At the GGA-PBEsol level, MgRhSb (F-43m) shows an average DOS within approximately ±0.2 eV of the Fermi level of 0.575 states/eV per atom, an average electron speed at the Fermi level of 7.276 10⁵ m/s, a shear modulus (VRH average) of 34.83 GPa, a Hill-averaged Young's modulus of 94.24 GPa, a c$_{11}$ of 152.8 GPa and a c$_{12}$ of 83.85 GPa.
At the LDA level, Ba$_2$Ga (No. 139) shows an average DOS within approximately ±0.2 eV of the Fermi level of 0.591 states/eV per atom and an average electron speed at the Fermi level of 5.296 10⁵ m/s.
According to LDA, NbVB$_2$ (No. 38) has an average DOS within approximately ±0.2 eV of the Fermi level of 0.288 states/eV per atom and an average electron speed at the Fermi level of 4.412 10⁵ m/s.
According to GGA-PBEsol, Ga$_2$At$_3$ (No. 141) (+0.75% (110) biaxial strain) (remark: doubtful) has an average DOS within approximately ±0.2 eV of the Fermi level of 0.134 states/eV per atom.
According to LDA, SnCdSeTe (No. 6) (at the lattice parameters of SnGeSeTe) has an average DOS within approximately ±0.2 eV of the Fermi level of 0.243 states/eV per atom and an average electron speed at the Fermi level of 6.036 10⁵ m/s.
According to r²SCAN, Mn3Sn2Al (Cmmm) (remark: not the ground state) has an average DOS within approximately ±0.2 eV of the Fermi level of 0.681 states/eV per atom and a maximum site-projected spin moment of 3.818 μB.
At the optB88-vdW level, ScO2 (P-1) (+3% uniaxial strain along [001], other dimensions held) shows an average DOS within approximately ±0.2 eV of the Fermi level of 0.331 states/eV per atom.
According to AM05, MoAu (No. 11) (remark: doubtful) has an average DOS within approximately ±0.2 eV of the Fermi level of 0.548 states/eV per atom.
At the HSE12s level, BaCaZnAu$_2$ (No. 119) shows an average DOS within approximately ±0.2 eV of the Fermi level of 0.526 states/eV per atom.
According to mBEEF, Ag$_5$Sn (No. 5) has an average DOS within approximately ±0.2 eV of the Fermi level of 0.278 states/eV per atom.
At the HSE level, ScAgZn2 (F-43m) shows an average DOS within approximately ±0.2 eV of the Fermi level of 0.351 states/eV per atom, an average electron speed at the Fermi level of 7.120 10⁵ m/s, a shear modulus (VRH average) of 30.06 GPa, a Hill-averaged Young's modulus of 80.76 GPa, a c$_{11}$ of 103.2 GPa and a c$_{12}$ of 77.37 GPa.
At the GGA-PBEsol level, Sr$_2$MnO$_3$ (No. 71) (under uniaxial strain of +1% in the [010] direction) shows an average DOS within approximately ±0.2 eV of the Fermi level of 0.188 states/eV per atom, an electron spin polarization in an energy window around E$_F$ of -21.95 %, a maximum site-projected spin moment of 2.787 μB, an energy difference ΔE with respect to the unstrained lattice of 0.957 meV/atom and a uniaxial stress (tension positive) of 1.960 GPa.
According to r²SCAN, Y$_2$ZrNiCu$_2$Al$_3$ (No. 38) has an average DOS within approximately ±0.2 eV of the Fermi level of 0.723 states/eV per atom.
According to r2SCAN+SOC, Hf$_2$RuCu (No. 225) has an average DOS within approximately ±0.2 eV of the Fermi level of 0.653 states/eV per atom and an average electron speed at the Fermi level of 3.671 10⁵ m/s.
According to OFR2, YCo$_2$P$_2$ (No. 139) (-1.6% (100) biaxial strain) has an average DOS within approximately ±0.2 eV of the Fermi level of 0.377 states/eV per atom, an electron spin polarization in an energy window around E$_F$ of 4.22 %, a maximum site-projected spin moment of 0.667 μB, an energy difference ΔE with respect to the unstrained lattice of 8.292 meV/atom and a ⟨σ$_∥$⟩ (tension positive) of -5.774 GPa.
According to HSE, FeCo3Pt2 (P2/m) has an average DOS within approximately ±0.2 eV of the Fermi level of 0.222 states/eV per atom, an electron spin polarization in an energy window around E$_F$ of -26.48 % and a maximum site-projected spin moment of 3.392 μB.
According to r²SCAN, MgZr$_2$Ti (No. 123) has an average DOS within approximately ±0.2 eV of the Fermi level of 0.855 states/eV per atom, a Drude plasma energy ħω_p averaged over directions of 3.508 eV, an ab-plane unscreened plasma frequency of 3.709 eV, an intraband plasma frequency ω$_p$ (E ∥ c) of 3.064 eV, a product of resistivity and electron mean free path, averaged over directions of 14.67 10⁻¹⁶ Ω m² and a (ρλ)_ab of 13.02 10⁻¹⁶ Ω m².
At the r²SCAN level, WRh$_2$Cu (No. 139) shows an average DOS within approximately ±0.2 eV of the Fermi level of 0.420 states/eV per atom and an average electron speed at the Fermi level of 5.859 10⁵ m/s.
According to HSE, nickel diantimonide (No. 225) has an average DOS within approximately ±0.2 eV of the Fermi level of 0.221 states/eV per atom and an average electron speed at the Fermi level of 6.735 10⁵ m/s.
According to r²SCAN, Ti$_4$NiZn (No. 123) has an average DOS within approximately ±0.2 eV of the Fermi level of 0.732 states/eV per atom, a Drude plasma energy ħω_p averaged over directions of 3.333 eV, an ab-plane unscreened plasma frequency of 3.684 eV, an intraband plasma frequency ω$_p$ (E ∥ c) of 2.486 eV, a product of resistivity and electron mean free path, averaged over directions of 14.25 10⁻¹⁶ Ω m² and a (ρλ)_ab of 11.64 10⁻¹⁶ Ω m².
According to GGA-PBEsol, Sr$_2$CuS$_3$ (No. 71) (at the lattice parameters of Ba$_2$CuS$_3$) has an average DOS within approximately ±0.2 eV of the Fermi level of 0.123 states/eV per atom.
According to GGA-PBEsol, LaPdZnGe2 (I-4m2) (-1% biaxial strain in the (110) plane) has an average DOS within approximately ±0.2 eV of the Fermi level of 0.250 states/eV per atom, an energy difference ΔE with respect to the unstrained lattice of 2.090 meV/atom and a ⟨σ$_∥$⟩ (tension positive) of -1.800 GPa.
According to r²SCAN, TiCo$_3$B (No. 221) (remark: doubtful: the average over energy may be far from the value at the Fermi level itself, and can even change the other way) has an average DOS within approximately ±0.2 eV of the Fermi level of 0.316 states/eV per atom.
At the r²SCAN level, hexagonal MnCoGe (under uniaxial strain of +1.5% in the [11-20] direction) shows an average DOS within approximately ±0.2 eV of the Fermi level of 0.389 states/eV per atom, an electron spin polarization in an energy window around E$_F$ of 0.23 %, a maximum site-projected spin moment of 3.668 μB, an energy difference ΔE with respect to the unstrained lattice of 1.801 meV/atom and a uniaxial stress (tension positive) of 3.152 GPa. When MnCoGe (hexagonal Ni2In-type, P63/mmc) is measured, the ordered moment is 2.4 μB (for Mn, NMR).
At the GGA-PBEsol level, HfZrCSe (No. 160) (at the lattice parameters of HfZrCS) shows an average DOS within approximately ±0.2 eV of the Fermi level of 0.097 states/eV per atom, a Drude plasma energy ħω_p averaged over directions of 1.575 eV, an ab-plane unscreened plasma frequency of 1.723 eV, an intraband plasma frequency ω$_p$ (E ∥ c) of 1.226 eV, a product of resistivity and electron mean free path, averaged over directions of 94.15 10⁻¹⁶ Ω m² and a (ρλ)_ab of 79.62 10⁻¹⁶ Ω m².
According to GGA-PBEsol, MnPt7 (Fm-3m) (remark: not the ground state; doubtful: two programs disagree under PBEsol) has an average DOS within approximately ±0.2 eV of the Fermi level of 1.238 states/eV per atom, an electron spin polarization in an energy window around E$_F$ of 8.28 % and a maximum site-projected spin moment of 3.997 μB.
According to LDA, Ir$_3$Zn (No. 123) has an average DOS within approximately ±0.2 eV of the Fermi level of 0.689 states/eV per atom and an average electron speed at the Fermi level of 5.107 10⁵ m/s.
At the r2SCAN+SOC level, TiAu$_4$ (No. 87) (+1.5% strain along the [100] axis, no transverse cell relaxation) shows an average DOS within approximately ±0.2 eV of the Fermi level of 0.619 states/eV per atom.
At the HSE12 level, TiNbRu$_2$ (No. 123) ([100], [001] shear strain component = +3.6%) shows an average DOS within approximately ±0.2 eV of the Fermi level of 0.393 states/eV per atom, an average electron speed at the Fermi level of 6.025 10⁵ m/s, an energy difference ΔE with respect to the unstrained lattice of 6.582 meV/atom and a τ$_{shear}$ of 3.955 GPa.
According to AM05, CdSn$_3$Se$_4$ (No. 123) has an average DOS within approximately ±0.2 eV of the Fermi level of 0.120 states/eV per atom.
According to GGA-PBEsol, Al4AsSbBi2 (P2/m) (at 2 GPa) has an average DOS within approximately ±0.2 eV of the Fermi level of 0.422 states/eV per atom.
According to r²SCAN, MoPAs (No. 36) (-1.5% (001) biaxial strain) has an average DOS within approximately ±0.2 eV of the Fermi level of 0.150 states/eV per atom, an energy difference ΔE with respect to the unstrained lattice of 7.749 meV/atom and a ⟨σ$_∥$⟩ (tension positive) of -5.336 GPa.